Be3PdTe4 (space group P42/mmc); HSE06; calculated smallest direct band-gap energy Eg,dir 2.02 eV
tetragonal BaHfN₂ (space group P4/nmm, No. 129); HSEsol; calculated smallest direct band-gap energy Eg,dir 2.23 eV; calculated band gap including spin-orbit coupling 2.11 eV; density 8.18 g cm⁻³; formation energy with respect to competing phases -110 meV per atom [experimental value: smallest direct gap 2.18 eV (298 K, diffuse reflectance), band gap 2.17 eV (polycrystal, optical absorption edge)]
monoclinic hafnium triselenide (HfSe₃) (space group P2₁/m, No. 11); HSE06+D3; calculated smallest direct band-gap energy Eg,dir 1.04 eV; density 7.75 g cm⁻³; formation energy with respect to competing phases -58 meV per atom
Sn3W4S11 (space group P-3); HSE06; calculated smallest direct band-gap energy Eg,dir 1.50 eV
orthorhombic Cs₂NiTe₂ (space group Pbam, No. 55); r²SCAN+rVV10; calculated smallest direct band-gap energy Eg,dir 1.17 eV
triclinic K₂SiS₄ (space group P-1, No. 2); HSE06; calculated smallest direct band-gap energy Eg,dir 3.74 eV
NaPrSnSe3 (space group C2); HSE06 (remark: 4f levels left out); calculated smallest direct band-gap energy Eg,dir 2.21 eV; calculated band gap including spin-orbit coupling 2.06 eV
MgIn2SnP4 (space group I-42m); HSE06; calculated smallest direct band-gap energy Eg,dir 1.81 eV
ZnBe2Te3 (space group Cmc21); HSE06; calculated smallest direct band-gap energy Eg,dir 3.03 eV
monoclinic CsCuPSe₃ (space group P2₁/c, No. 14); r²SCAN; calculated smallest direct band-gap energy Eg,dir 2.13 eV
monoclinic SrB₂C₈ (space group C2/c, No. 15); HSE06; calculated smallest direct band-gap energy Eg,dir 0.81 eV; density 2.50 g cm⁻³; formation energy with respect to competing phases 13 meV per atom
tetragonal Li₂Zn₃GeP₄ (space group P-42m, No. 111); r²SCANh; calculated smallest direct band-gap energy Eg,dir 1.41 eV; density 3.89 g cm⁻³; formation energy with respect to competing phases 56 meV per atom
orthorhombic Rb₂PdTe (space group Cmcm, No. 63); HSE06; calculated smallest direct band-gap energy Eg,dir 1.80 eV; calculated band gap including spin-orbit coupling 1.66 eV
rhombohedral Li₆TaTe₄I₃ (space group R3, No. 146); HSE06; calculated smallest direct band-gap energy Eg,dir 2.74 eV
rhombohedral boron phosphide (BP) (space group R3m, No. 160); HSE06; calculated smallest direct band-gap energy Eg,dir 3.87 eV; density 3.00 g cm⁻³; formation energy with respect to competing phases 7 meV per atom [experimental value: BP (F-43m): smallest direct gap 4.25 eV (film, photo- and electroreflectance); BP (cubic, F-43m): density 2.97 g/cm³ (theoretical density)]
Li3LuZr3Ni4In3Bi (space group Cm); HSE06; calculated smallest direct band-gap energy Eg,dir 0.52 eV; density 8.26 g cm⁻³; formation energy with respect to competing phases 71 meV per atom
hexagonal AgCuPa₂N₄ (space group P-6m2, No. 187); HSE06; calculated smallest direct band-gap energy Eg,dir 2.82 eV; density 8.72 g cm⁻³
rock-salt silver chloride (space group Fm-3m, No. 225); HSE06; calculated smallest direct band-gap energy Eg,dir 4.62 eV [experimental value: smallest direct gap 5.1 eV (roughly, at an unstated temperature, from the absorption edge)]
tetragonal ordered Ga₀.₆₂₅Al₀.₃₇₅As (space group P-4, No. 81); HSEsol; calculated smallest direct band-gap energy Eg,dir 1.89 eV; calculated band gap including spin-orbit coupling 1.68 eV; density 4.77 g cm⁻³; formation energy with respect to competing phases 4 meV per atom
orthorhombic LiAl₃V₂S₈ (space group Imm2, No. 44); HSE06; calculated smallest direct band-gap energy Eg,dir 1.60 eV
trigonal HgMo₂Te₂Se₂ (space group P-3m1, No. 164); HSE06; calculated smallest direct band-gap energy Eg,dir 1.34 eV
rhombohedral perovskite mercury titanate (space group R3c, No. 161); HSE06; calculated smallest direct band-gap energy Eg,dir 2.79 eV
orthorhombic ordered Hg₀.₄Zn₀.₆S (space group Imm2, No. 44); r²SCANh; calculated smallest direct band-gap energy Eg,dir 1.77 eV; calculated band gap including spin-orbit coupling 1.77 eV; density 5.76 g cm⁻³; formation energy with respect to competing phases 22 meV per atom
monoclinic Ga₄NbO₈ (space group C2/m, No. 12); HSE06; calculated smallest direct band-gap energy Eg,dir 1.79 eV